[r2SCAN meta-GGA] K₂MnS₂ (No. 72), -0.75% [100] uniaxial strain: volume per atom = 27.2 Å³ per atom [experiment: unstrained K2MnS2 (Ibam): volume 27.06 Å³/atom (diffraction)]
[GGA-PBEsol] MoCo₄Al₅ (No. 123): volume per atom = 12.0 Å³ per atom
[HSE06 hybrid DFT] Li₄SiGeS₆ (No. 1): calculated electronic band gap = 3.79 eV
[MACE-MPA-0 (machine-learned potential)] InNbO4 (P2/c), -0.8% uniaxial strain along [100]: ΔE vs. the undeformed cell = 0.329 meV atom⁻¹, uniaxial stress σ (positive in tension) = -1.039 GPa
[GGA-PBEsol] FeCo₂Ni (No. 10): Co-site bond length averaged over the 12 nearest neighbours = 2.464 Å
[HSE06 hybrid DFT] Cu2CoAl2 (I4/mmm): net magnetic moment μ = 0.41 μ_B/atom
[Stillinger-Weber (force field)] Zn3Se2Te (P3m1): single-crystal elastic constant C44 = 25.51 GPa, ν_VRH = 0.316, longitudinal wave velocity of the polycrystalline aggregate = 4.729 km s⁻¹, vt (polycrystal) = 2.451 km s⁻¹, elastic Debye temperature θD = 280.3 K
[GGA-PBEsol] Hf₄Mn (No. 87), lattice fixed to that of Ta₄Mn: single-crystal elastic constant C33 = 328.7 GPa, single-crystal elastic constant C44 = 66.29 GPa, ν_VRH = 0.344, longitudinal wave velocity of the polycrystalline aggregate = 4.399 km s⁻¹, vt (polycrystal) = 2.143 km s⁻¹, elastic Debye temperature θD = 283.3 K
[DFT-LDA] CuSiS₂Se (No. 12), +2.4% (001) biaxial strain: near-Fermi-level density of states (DOS, window half-width ≈ 0.2 eV) = 0.608 states/eV per atom
[PET-OMat-S (machine-learned potential)] Ti8C2N3 (C2/m): volume per atom = 12.0 Å³ per atom
[r2SCAN meta-GGA] Zr₃GeO (No. 63): volume per atom = 16.8 Å³ per atom
[r2SCAN meta-GGA] SiZrTi₂O₈ (No. 89): volume per atom = 9.6 Å³ per atom
[rVV10] C₂₀H₁₉NO₄ (No. 2), -1.2% (010) biaxial strain (remark: doubtful): electron band mass = 6.19 m0
[HSE06 hybrid DFT] Cr6InP (Pm-3): bulk elastic modulus = 186 GPa
[TM] MnRhCoAl (No. 215) (remark: doubtful: it includes the strain energy of another functional's geometry): ΔE vs. F-43m order = 45.06 meV atom⁻¹
[r2SCAN+rVV10] 2H-WTe₂, at a pressure of 2 GPa: optical absorption threshold at 10 per micron = 1.495 eV, reflectance R at λ = 589 nm = 42.86 %, 589 nm refractive index = 4.495, imaginary part of the refractive index at 589 nm = 1.129, 193 nm refractive index = 1.414, imaginary part of the refractive index at 193 nm = 2.308